[PBEsol] Ti2TaIn (space group P4/mmm): formation energy = -0.17 eV/atom
[PET-OMat-S (machine-learned potential)] Ca2AuGa3 (space group Cm): formation energy = -0.63 eV/atom
[HSE06] Zr4PdAu (space group Cmmm): formation energy = -0.51 eV/atom
[HSE06] Zr3Sb (space group Pm-3m) (remark: doubtful: it includes the strain energy of another functional's geometry): formation energy = -0.47 eV/atom
[r2SCAN+D3(BJ)] ZrTe2S (space group P21/m): formation energy = -1.03 eV/atom
[r2SCAN+SOC] PtSbTe (space group Pmn21): formation energy = -0.39 eV/atom
[PBEsol] BaInBO3F2 (space group P63/m): formation energy = -2.71 eV/atom
[LDA] Sc3In2N5 (space group I4/mmm): formation energy = -1.36 eV/atom
[r2SCAN] Pt2Si (space group Fm-3m): formation energy = -0.76 eV/atom [measured: Pt2Si (I4/mmm): formation enthalpy = -190 kJ/mol, or -0.64 eV/atom (298.15 K, calorimetry)]
[LDA] ScHfC2 (space group P63/mmc): formation energy = -0.63 eV/atom
[PBEsol] RbYSSe (space group R3m): formation energy = -1.84 eV/atom
[SOGGA11] NbMo4Pt2Ru (space group P-4m2): formation energy = -0.26 eV/atom